{"formula": "rhombohedral Bi2Te3", "sg": "R-3m, No. 166", "xc": "r2SCAN+D3", "cell parameter a [Å]": 4.392, "c lattice constant [Å]": 31.475, "experiment": "a = 4.383, c = 30.487 Å (tellurobismuthite, hexagonal axes)"}
{"formula": "chalcopyrite AgGaS2", "sg": "I-42d, No. 122", "xc": "DFT (r2SCAN)", "remark": "of the electrons alone, at long wavelengths", "refractive index n": 2.49, "optical birefringence": 0.0568, "experiment": "refractive index 2.4 (chalcopyrite, mid-infrared), size of the birefringence 0.053 (single crystal, negative (ne < no))"}
{"formula": "kyawthuite (BiO4Sb)", "sg": "C2/c, No. 15", "xc": "HSE06+D3", "high-frequency dielectric constant": 4.69}
{"formula": "α-GeSe", "xc": "PBE0", "calculated smallest direct gap [eV]": 2.03, "experiment": "smallest direct gap 1.15 eV (single crystal, room-temperature absorption)"}
{"formula": "Ca3Fe2Si3O12", "sg": "Ia-3d", "xc": "PBE+U", "calculated smallest direct gap [eV]": 2.24}
{"formula": "AuSe", "sg": "C2/m, No. 12", "xc": "rev-vdW-DF2", "V/N [Å3/atom]": 23.4, "experiment": "volume 23.02 Å³/atom (diffraction)"}
{"formula": "LaRh", "sg": "Cmcm, No. 63", "xc": "PET-MAD (a learned potential that was trained on r2SCAN), at its own relaxed structure and not DFT's", "V/N [Å3/atom]": 22.9}
{"formula": "Al2MgO4 spinel", "sg": "Fd-3m, No. 227", "xc": "BEEF-vdW", "cell parameter a [Å]": 8.182, "experiment": "a = 8.08 Å"}
{"formula": "B2 MgAg", "sg": "Pm-3m", "xc": "LAK", "cell parameter a [Å]": 3.371, "experiment": "a = 3.302 Å (diffraction)"}
{"formula": "alpha-B6O", "xc": "vdW-DF2", "calculated energy gap [eV]": 2.25}
{"formula": "Ni31Si12", "sg": "P321", "xc": "BLYP", "formation enthalpy [eV per atom]": -0.32, "experiment": "formation enthalpy -1850 kJ/mol"}
{"formula": "orthorhombic FeSe2", "xc": "revPBE+D3", "isotropic modulus of rigidity [GPa]": 104, "polycrystalline elastic modulus E [GPa]": 249, "Poisson's ratio (polycrystalline average)": 0.193, "c11 [GPa]": 242, "c12 [GPa]": 50.3, "c13 [GPa]": 98.1}
{"formula": "β1-Ni3Si", "xc": "B3LYP", "formation enthalpy [eV per atom]": -0.29, "experiment": "formation enthalpy -35.5 kcal/mol, or -0.385 eV/atom (298 K)"}
{"formula": "B2 GaRu", "sg": "Pm-3m, No. 221", "xc": "rev-vdW-DF2", "V/N [Å3/atom]": 13.7, "experiment": "volume 13.64 Å³/atom (diffraction)"}
{"formula": "hcp Y", "sg": "P63/mmc, No. 194", "xc": "SCAN", "c33 [GPa]": 79.2, "c44 [GPa]": 25.7, "c66 [GPa]": 26.2, "experiment": "C33 76.9 GPa (hcp, single crystal, 300 K), C44 24.31 GPa (hcp, single crystal, 300 K, adiabatic), C66 24.7 GPa (hcp, 300 K)"}
{"formula": "orthorhombic perovskite FeO3Tb", "xc": "PBE+U", "remark": "4f levels left out", "calculated smallest direct gap [eV]": 2.11}
{"formula": "cubic BaF2", "sg": "Fm-3m", "case": "on the r2SCAN+D4 structure", "xc": "DFT (r2SCAN)", "remark": "of the electrons alone, at long wavelengths", "refractive index n": 1.51, "optical birefringence": 0.000, "experiment": "refractive index 1.475 (cubic, at 589 nm)"}
{"formula": "alpha-InCl", "sg": "P213", "xc": "HSE06+D3", "V/N [Å3/atom]": 27.9, "experiment": "volume 29.56 Å³/atom (diffraction)"}
{"formula": "AlBr3", "sg": "P21/c, No. 14", "xc": "OFR2", "calculated energy gap [eV]": 4.13}
{"formula": "MnP-type IrSi", "sg": "Pnma", "xc": "optB86b-vdW", "cell parameter a [Å]": 5.558, "unit-cell parameter b [Å]": 3.274, "c lattice constant [Å]": 6.276, "experiment": "a = 5.546 Å (powder, on the paper's own axes)"}
{"formula": "Ag6Mo10O33", "sg": "P-1, No. 2", "xc": "hybrid DFT (HSE06)", "remark": "it relaxed far from the starting structure; of the electrons alone, at long wavelengths", "refractive index n": 1.98, "optical birefringence": 0.139}
{"formula": "BaO4S", "sg": "Pnma, No. 62", "xc": "RPBE", "V/N [Å3/atom]": 16.0, "experiment": "volume 14.44 Å³/atom (293 K, diffraction)"}
{"formula": "titanite-type CaSi2O5", "sg": "C2/c", "xc": "r2SCANh", "cell parameter a [Å]": 6.340, "unit-cell parameter b [Å]": 8.373, "c lattice constant [Å]": 6.548, "lattice parameter β [deg]": 113.36, "experiment": "a = 6.342 Å (single crystal, single-crystal X-ray diffraction at room pressure, on the paper's own axes)"}
{"formula": "NaO5V2", "sg": "Pmmn, No. 59", "xc": "r2SCAN+D4", "V/N [Å3/atom]": 11.9, "experiment": "volume 12.12 Å³/atom (diffraction)"}